{"formula": "Sc2TiAlC", "sg": "P4/mmm", "xc": "r2SCAN meta-GGA", "crystallographic density Dx [g/cm3]": 3.482, "average nearest-neighbor distance [Å]": 2.355, "a-axis lattice constant [Å]": 4.461, "cell parameter along the c axis [Å]": 4.237, "Ti-site bond length averaged over the 2 nearest neighbours [Å]": 2.118}
{"formula": "zinc-blende beryllium telluride", "case": "uniaxial strain ε = -1% along [001]", "expt.": "unstrained BeTe (zincblende, F-43m): density 5.09 g/cm³ (calculated (X-ray) density)", "xc": "r2SCAN meta-GGA", "crystallographic density Dx [g/cm3]": 5.019, "average nearest-neighbor distance [Å]": 2.449, "minimum first-shell coordination distance d_min of Te [Å]": 2.449, "distance from tellurium to the furthest atom in its first coordination sphere [Å]": 2.449, "mean lateral strain ε_lat [%]": 0.283}
{"formula": "Mg₂SiGeAs₄", "sg": "I-4", "xc": "HSE06 hybrid DFT", "crystallographic density Dx [g/cm3]": 3.873, "average nearest-neighbor distance [Å]": 2.434, "a-axis lattice constant [Å]": 5.943, "cell parameter along the c axis [Å]": 10.90, "Si-site bond length averaged over the 4 nearest neighbours [Å]": 2.358}
{"formula": "Cd₃HgS₂Se₂", "sg": "P3m1", "xc": "r2SCAN meta-GGA", "crystallographic density Dx [g/cm3]": 5.787, "average nearest-neighbor distance [Å]": 2.589, "a-axis lattice constant [Å]": 4.260, "cell parameter along the c axis [Å]": 13.88, "Hg-site bond length averaged over the 4 nearest neighbours [Å]": 2.654}
{"formula": "RaAu2Br6", "sg": "Immm", "xc": "DFT (PBEsol)", "crystallographic density Dx [g/cm3]": 6.568, "average nearest-neighbor distance [Å]": 2.611, "a-axis lattice constant [Å]": 5.484, "b-axis lattice constant [Å]": 6.143, "cell parameter along the c axis [Å]": 16.50, "Br-site bond distance averaged over the first neighbor shell [Å]": 2.603}
{"formula": "NaFeS₂", "sg": "C2/m", "xc": "r2SCAN meta-GGA", "remark": "not the ground state; doubtful", "crystallographic density Dx [g/cm3]": 3.115, "average nearest-neighbor distance [Å]": 2.284, "a-axis lattice constant [Å]": 11.67, "b-axis lattice constant [Å]": 5.041, "cell parameter along the c axis [Å]": 5.391, "cell angle beta (conventional cell) [°]": 106.0}
{"formula": "Sn₄CdS₃Se₂", "sg": "I4mm", "xc": "r2SCAN meta-GGA", "crystallographic density Dx [g/cm3]": 5.469, "average nearest-neighbor distance [Å]": 2.705, "a-axis lattice constant [Å]": 4.142, "cell parameter along the c axis [Å]": 29.78, "Sn-site bond length averaged over the 6 nearest neighbours [Å]": 2.972}
{"formula": "NaSr₂CsCl₆", "sg": "R3", "xc": "r2SCAN meta-GGA", "crystallographic density Dx [g/cm3]": 2.728, "average nearest-neighbor distance [Å]": 2.922, "a-axis lattice constant [Å]": 7.598, "cell parameter along the c axis [Å]": 19.86, "Cs-site bond length averaged over the 6 nearest neighbours [Å]": 3.574}
{"formula": "Cs₄Au₄Se₂TeS", "sg": "Imm2", "xc": "HSE06 hybrid DFT", "crystallographic density Dx [g/cm3]": 5.782, "average nearest-neighbor distance [Å]": 2.834, "a-axis lattice constant [Å]": 7.379, "b-axis lattice constant [Å]": 14.62, "cell parameter along the c axis [Å]": 8.716, "Cs-site bond distance averaged over the first neighbor shell [Å]": 3.994}
{"formula": "Au₄CuGaAs", "sg": "P4/mmm", "xc": "r2SCAN meta-GGA", "crystallographic density Dx [g/cm3]": 13.44, "average nearest-neighbor distance [Å]": 2.716, "Au-site bond length averaged over the 11 nearest neighbours [Å]": 2.877}
{"formula": "Zn₂SbBr", "sg": "I-42d", "xc": "r2SCAN meta-GGA", "crystallographic density Dx [g/cm3]": 4.855, "average nearest-neighbor distance [Å]": 2.599, "a-axis lattice constant [Å]": 6.007, "cell parameter along the c axis [Å]": 12.60, "Sb-site bond length averaged over the 4 nearest neighbours [Å]": 2.550}
{"formula": "Nb3Rh", "sg": "Pm-3n", "case": "-1% uniaxial strain along [110]", "xc": "r2SCAN meta-GGA", "crystallographic density Dx [g/cm3]": 9.322, "average nearest-neighbor distance [Å]": 2.641, "minimum first-shell coordination distance d_min of Nb [Å]": 2.568, "distance from niobium to the furthest atom in its first coordination sphere [Å]": 3.163, "mean lateral strain ε_lat [%]": 0.336}
{"formula": "SiSn", "sg": "P63mc", "xc": "HSE06 hybrid DFT", "crystallographic density Dx [g/cm3]": 4.498, "average nearest-neighbor distance [Å]": 2.600, "a-axis lattice constant [Å]": 4.246, "cell parameter along the c axis [Å]": 27.77, "Sn-site bond length averaged over the 4 nearest neighbours [Å]": 2.601}
{"formula": "PdBr₄", "sg": "I4₁md", "xc": "r2SCAN meta-GGA", "crystallographic density Dx [g/cm3]": 5.200, "average nearest-neighbor distance [Å]": 2.483, "a-axis lattice constant [Å]": 8.330, "cell parameter along the c axis [Å]": 7.843, "Br-site bond distance averaged over the first neighbor shell [Å]": 2.527}
{"formula": "RbCs₄F₅", "sg": "C2/m", "xc": "r2SCAN meta-GGA", "crystallographic density Dx [g/cm3]": 4.517, "average nearest-neighbor distance [Å]": 2.920, "a-axis lattice constant [Å]": 13.93, "b-axis lattice constant [Å]": 4.196, "cell parameter along the c axis [Å]": 10.29, "cell angle beta (conventional cell) [°]": 119.5}
{"formula": "chalcopyrite copper thiogallate", "sg": "I-42d", "expt.": "density 4.29 g/cm³ (chalcopyrite), a = 5.34, c = 10.47 Å (experimental value quoted from Hahn et al.)", "xc": "r2SCAN meta-GGA", "crystallographic density Dx [g/cm3]": 4.406, "average nearest-neighbor distance [Å]": 2.295, "a-axis lattice constant [Å]": 5.321, "cell parameter along the c axis [Å]": 10.51, "mean interatomic distance between gallium and its 4 nearest neighbouring atoms [Å]": 2.294}
{"formula": "Au₃GeBi₂", "sg": "I4/mmm", "xc": "r2SCAN meta-GGA", "crystallographic density Dx [g/cm3]": 12.71, "average nearest-neighbor distance [Å]": 2.739, "a-axis lattice constant [Å]": 4.074, "cell parameter along the c axis [Å]": 17.03, "Ge-site bond length averaged over the 6 nearest neighbours [Å]": 2.781}
{"formula": "Ta₂NbSn₃Se₆", "sg": "P-62m", "xc": "r2SCAN meta-GGA", "crystallographic density Dx [g/cm3]": 7.497, "average nearest-neighbor distance [Å]": 2.680, "a-axis lattice constant [Å]": 5.966, "cell parameter along the c axis [Å]": 9.231, "mean interatomic distance between tantalum and its 6 nearest neighbouring atoms [Å]": 2.587, "mean interatomic distance between niobium and its 6 nearest neighbouring atoms [Å]": 2.599}
{"formula": "Ti3Cu2Pd", "sg": "P4/mmm", "xc": "r2SCAN meta-GGA", "crystallographic density Dx [g/cm3]": 7.188, "average nearest-neighbor distance [Å]": 2.695, "a-axis lattice constant [Å]": 2.804, "cell parameter along the c axis [Å]": 11.08, "Cu-site bond length averaged over the 12 nearest neighbours [Å]": 2.722}
{"formula": "IrPtNi₂Ge₂", "sg": "P4mm", "xc": "r2SCAN meta-GGA", "crystallographic density Dx [g/cm3]": 13.50, "average nearest-neighbor distance [Å]": 2.390, "a-axis lattice constant [Å]": 3.606, "cell parameter along the c axis [Å]": 6.149, "Ir-site bond length averaged over the 13 nearest neighbours [Å]": 2.822}
{"formula": "Zn₆HfO₈", "sg": "Fm-3m", "xc": "r2SCAN meta-GGA", "crystallographic density Dx [g/cm3]": 7.238, "average nearest-neighbor distance [Å]": 2.114, "a-axis lattice constant [Å]": 8.623, "Zn-site bond length averaged over the 6 nearest neighbours [Å]": 2.157}
{"formula": "Al4P3As", "sg": "P3m1", "xc": "HSE06 hybrid DFT", "crystallographic density Dx [g/cm3]": 2.712, "average nearest-neighbor distance [Å]": 2.385, "a-axis lattice constant [Å]": 3.901, "cell parameter along the c axis [Å]": 12.81, "Al-site bond length averaged over the 4 nearest neighbours [Å]": 2.394}
{"formula": "elemental bromine", "sg": "I4/m", "expt.": "Br2 (solid, Cmce): density 4.05 g/cm³", "xc": "HSE06+D3", "crystallographic density Dx [g/cm3]": 3.263, "average nearest-neighbor distance [Å]": 2.328, "a-axis lattice constant [Å]": 12.39, "cell parameter along the c axis [Å]": 4.239, "Br-site bond distance averaged over the first neighbor shell [Å]": 2.328}
{"formula": "cadmium thioindate", "sg": "I-4", "expt.": "CdIn2S4 (Fd-3m): density 5 g/cm³", "xc": "DFT (PBEsol)", "crystallographic density Dx [g/cm3]": 4.424, "average nearest-neighbor distance [Å]": 2.482, "a-axis lattice constant [Å]": 5.647, "cell parameter along the c axis [Å]": 11.07, "In-site bond length averaged over the 4 nearest neighbours [Å]": 2.474}
{"formula": "PbZn₃TeSeS₂", "sg": "Pm", "xc": "HSE06 hybrid DFT", "crystallographic density Dx [g/cm3]": 5.467, "average nearest-neighbor distance [Å]": 2.482, "a-axis lattice constant [Å]": 6.056, "b-axis lattice constant [Å]": 4.169, "cell parameter along the c axis [Å]": 8.167, "cell angle beta (conventional cell) [°]": 96.89}
{"formula": "Ta₃ZrW₂", "sg": "P4/mmm", "xc": "r2SCAN meta-GGA", "crystallographic density Dx [g/cm3]": 15.40, "average nearest-neighbor distance [Å]": 2.806, "a-axis lattice constant [Å]": 3.256, "cell parameter along the c axis [Å]": 10.18, "Zr-site bond length averaged over the 8 nearest neighbours [Å]": 3.022}
{"formula": "ScNiGe", "sg": "Pnma", "expt.": "a = 6.454, b = 4.071, c = 7.068 Å (powder X-ray diffraction, on the paper's own axes)", "xc": "r2SCAN meta-GGA", "crystallographic density Dx [g/cm3]": 6.324, "average nearest-neighbor distance [Å]": 2.507, "a-axis lattice constant [Å]": 6.471, "b-axis lattice constant [Å]": 4.066, "cell parameter along the c axis [Å]": 7.038, "Sc-site bond length averaged over the 11 nearest neighbours [Å]": 2.874}
{"formula": "AlGaS₂", "sg": "Cm", "xc": "r2SCAN+D3(BJ)", "crystallographic density Dx [g/cm3]": 3.046, "average nearest-neighbor distance [Å]": 2.307, "a-axis lattice constant [Å]": 16.05, "b-axis lattice constant [Å]": 3.585, "cell parameter along the c axis [Å]": 9.465, "cell angle beta (conventional cell) [°]": 105.0}
{"formula": "full-Heusler Co₂FeSi", "case": "uniaxial strain ε = -1.2% along [001]", "xc": "r2SCAN meta-GGA", "crystallographic density Dx [g/cm3]": 7.663, "average nearest-neighbor distance [Å]": 2.422, "minimum first-shell coordination distance d_min of Si [Å]": 2.422, "distance from silicon to the furthest atom in its first coordination sphere [Å]": 2.422, "mean lateral strain ε_lat [%]": 0.402}
{"formula": "Mg₃CuGa₂Al₃", "sg": "P-62m", "xc": "r2SCAN meta-GGA", "crystallographic density Dx [g/cm3]": 3.802, "average nearest-neighbor distance [Å]": 2.614, "a-axis lattice constant [Å]": 6.768, "Cu-site bond length averaged over the 9 nearest neighbours [Å]": 2.594}
{"formula": "Cs₂AuPbF₆", "sg": "Fm-3m", "xc": "r2SCAN meta-GGA", "crystallographic density Dx [g/cm3]": 6.488, "average nearest-neighbor distance [Å]": 2.509, "a-axis lattice constant [Å]": 9.293, "Au-site bond length averaged over the 6 nearest neighbours [Å]": 2.312}
{"formula": "HfPd₅Al", "sg": "P4/mmm", "xc": "r2SCAN meta-GGA", "crystallographic density Dx [g/cm3]": 11.01, "average nearest-neighbor distance [Å]": 2.588, "a-axis lattice constant [Å]": 4.009, "cell parameter along the c axis [Å]": 6.921, "Pd-site bond distance averaged over the first neighbor shell [Å]": 2.786}